With PBEsol+D3(BJ), we obtain for a (100)-oriented CdZn2S2Se surface (I-4m2) (7.9 Å thick film) an ionization energy of 5.83 eV.

With PBEsol, we obtain for a (100)-oriented Al3P2As surface (I-4m2) (3.9 Å thick film) an ionization energy of 5.81 eV.

With rev-vdW-DF2, we obtain for an ultrathin sheet of GeBi2Te4 (R3m) (1-layer slab) (remark: doubtful) an ionization energy of 4.80 eV.

Calculations on a (11-20)-oriented ordered Hg0.8Zn0.2Se surface (R3m) (8.5 Å thick film) with PBE yield an ionization energy of 5.34 eV.

With WC, we obtain for the (11-20) surface of MgCd2SeTe2 (P3m1) (9.1 Å film) an ionization energy of 5.59 eV.

Calculations on a (110)-oriented CdTe surface (6.9 Å thick film) with PBEsol yield an ionization energy of 5.25 eV. In experiments on it, the ionisation energy is 5.78 eV ((110) face).

With HSE06, we obtain for a sheet of 3R-MoSSe (R3m) (1 layer) (remark: doubtful) an ionization energy of 6.44 eV.

With PBE, we obtain for the (111) surface of Cu2O (Pn-3m) (9.9 Å film) an ionization energy of 4.83 eV. In experiments on it, the ionisation energy is 5.78 eV ((111) face, 90 K, 6 eV laser photoemission).

Calculations on an ultrathin sheet of ZrTiN2Cl2 (Pmm2) (3-layer) with PBE (remark: doubtful) yield an ionization energy of 5.60 eV.

With optB88-vdW, we obtain for an ultrathin sheet of ordered MoS0.5Se1.5 (Cm) (2-layer) (remark: doubtful) an ionization energy of 4.96 eV.

With PBEsol, we obtain for a (100)-oriented SrCaTi2O6 surface (I-42m) (8.1 Å thick film) an ionization energy of 6.20 eV.

With PBE, we obtain for an ultrathin sheet of 2H-WSSe (2-layer) (remark: doubtful) an ionization energy of 4.31 eV.